With DFT-r2SCAN, we obtain for NpZn3 (No. 221) (remark: not the ground state) a density of states within about 0.4 eV of the Fermi energy of 1.389 states/eV per atom and a largest atomic spin magnetic moment of 3.714 μB.
Calculations on RuAu7 (No. 139) with BEEF-vdW yield a density of states within about 0.4 eV of the Fermi energy of 0.724 states/eV per atom and a largest atomic spin magnetic moment of 1.197 μB.
With DFT-PBEsol, we obtain for Y6In3O2 (No. 139) (+2.4% biaxial strain in the (001) plane, other dimensions held) a density of states within about 0.4 eV of the Fermi energy of 0.548 states/eV per atom, a strain energy of 13.47 meV/atom and a mean in-plane normal stress in the tension-positive convention of 3.611 GPa.
With DFT-PBEsol, we obtain for Zr3TaMo8 (No. 160) a density of states within about 0.4 eV of the Fermi energy of 0.662 states/eV per atom.
Calculations on bismuth dioxide (BiO2) (No. 136) (started as Imma) with MS-B86bl yield a density of states within about 0.4 eV of the Fermi energy of 0.356 states/eV per atom and an E − E_rutile of -1.45 meV/atom.
Calculations on Ti3Re8Al (No. 156) with DFT-PBEsol (remark: doubtful: the average over energy may be far from the value at the Fermi level itself, and can even change the other way) yield a density of states within about 0.4 eV of the Fermi energy of 0.814 states/eV per atom.
With DFT-PBEsol, we obtain for Co2AuCuN (No. 123) (remark: not the ground state) a density of states within about 0.4 eV of the Fermi energy of 1.218 states/eV per atom, a largest atomic spin magnetic moment of 0.514 μB and an orbital magnetic moment of the most magnetic element of 0.047 μB.
Calculations on In7P3AsSb3 (No. 44) with OFR2 yield a density of states within about 0.4 eV of the Fermi energy of 0.486 states/eV per atom.
With DFT-r2SCAN, we obtain for MgNi2O5 (No. 63) (spins ferromagnetic) a density of states within about 0.4 eV of the Fermi energy of 0.278 states/eV per atom, a spin polarization near EF of -0.83 % and a largest atomic spin magnetic moment of 1.165 μB.
With DFT-HSE06, we obtain for NbHfPt2Se8 (No. 12) (on the lattice of NbHfPt2S8) a density of states within about 0.4 eV of the Fermi energy of 0.207 states/eV per atom.
With DFT-PBEsol, we obtain for RhCo3Ni2Pt6 (No. 139) a density of states within about 0.4 eV of the Fermi energy of 1.330 states/eV per atom, a spin polarization near EF of -38.46 %, a polycrystalline shear modulus in the Voigt-Reuss-Hill approximation of 119.8 GPa, a Young's modulus (Voigt–Reuss–Hill average) of 311.0 GPa, an elastic stiffness constant C11 of 380.4 GPa and an elastic stiffness constant C12 of 226.2 GPa.
With DFT-PBEsol, we obtain for copper aluminum diselenide (CuAlSe2) (No. 31) a density of states within about 0.4 eV of the Fermi energy of 0.042 states/eV per atom and a relative energy vs. I-42d ordering of 74.62 meV/atom.
Calculations on Sc4Bi3Se (No. 65) (Cmmm order) with DFT-PBEsol yield a density of states within about 0.4 eV of the Fermi energy of 0.413 states/eV per atom.
With DFT-HSE06, we obtain for Ru2BC (No. 187) (remark: doubtful: the average over energy may be far from the value at the Fermi level itself, and can even change the other way) a density of states within about 0.4 eV of the Fermi energy of 0.246 states/eV per atom.
Calculations on CoRh2Te2Se2 (No. 74) with DFT-r2SCAN (remark: doubtful: the average over energy may be far from the value at the Fermi level itself, and can even change the other way) yield a density of states within about 0.4 eV of the Fermi energy of 0.610 states/eV per atom.
Calculations on CoZr4N5 (No. 87) (spins ferromagnetic) with OFR2 yield a density of states within about 0.4 eV of the Fermi energy of 0.279 states/eV per atom, a spin polarization near EF of -7.85 % and a largest atomic spin magnetic moment of 2.043 μB.
Calculations on TaAl2 (No. 62) with OFR2 yield a density of states within about 0.4 eV of the Fermi energy of 0.391 states/eV per atom.
With DFT-PBEsol, we obtain for Fe5CoPt6 (No. 71) a density of states within about 0.4 eV of the Fermi energy of 0.807 states/eV per atom, a spin polarization near EF of -35.39 % and a largest atomic spin magnetic moment of 2.968 μB.
Calculations on Mn3Sn2 (Pnma) (-1.5% biaxial strain in the (001) plane) with DFT-PBEsol yield a density of states within about 0.4 eV of the Fermi energy of 0.957 states/eV per atom, a spin polarization near EF of -3.06 %, a largest atomic spin magnetic moment of 2.314 μB, a strain energy of 5.610 meV/atom and a mean in-plane normal stress in the tension-positive convention of -3.903 GPa. In experiments on unstrained Mn3Sn2 (Pnma), the ordered moment is 2.3 μB (powder, for Mn, neutron diffraction at low temperature).
With DFT-r2SCAN, we obtain for Y6Ir3CoNi2Zn3 (Imm2) (-1.5% uniaxial strain along [001]) a density of states within about 0.4 eV of the Fermi energy of 0.624 states/eV per atom.
With MS-PBEl, we obtain for ordered Sn0.25Si0.75 (No. 156) a density of states within about 0.4 eV of the Fermi energy of 0.077 states/eV per atom.
With DFT (LDA), we obtain for CrPd2 (No. 69) a density of states within about 0.4 eV of the Fermi energy of 0.909 states/eV per atom and a largest atomic spin magnetic moment of 2.093 μB.
Calculations on LuMn6Se8 (No. 225) with PBEsol+SOC (remark: not the ground state) yield a density of states within about 0.4 eV of the Fermi energy of 0.904 states/eV per atom, a largest atomic spin magnetic moment of 3.890 μB and a largest orbital moment magnitude on any atom of 0.063 μB.
With DFT-r2SCAN, we obtain for MgAl2Nb6C3 (No. 8) (Cm order with 33% unlike pairs) a density of states within about 0.4 eV of the Fermi energy of 0.397 states/eV per atom and an E_rel (reference: Cm ordering, 67% unlike pairs) of 5.425 meV/atom.